Simulation summary

L12 FeNi3(111) [Pm-3m], t_film = 8.1 Å by PBEsol => maximum site-projected spin moment 2.888 Bohr magnetons
manganese pyrovanadate [C2/m] by PBEsol+U => maximum site-projected spin moment 4.474 Bohr magnetons [experiment: Mn2V2O7 (alpha, triclinic, P-1): ordered moment = 5.19 μB (single crystal, for Mn, 4 K, single-crystal neutron diffraction refinement)]
O'3-NaNiO2 [C2/m], (100) surface, 10.0 Å film by vdW-DF-cx => maximum site-projected spin moment 0.713 Bohr magnetons
lutetium chromite(100) [Pnma], t_film = 5.5 Å by PBEsol (remark: not the ground state) => maximum site-projected spin moment 2.185 Bohr magnetons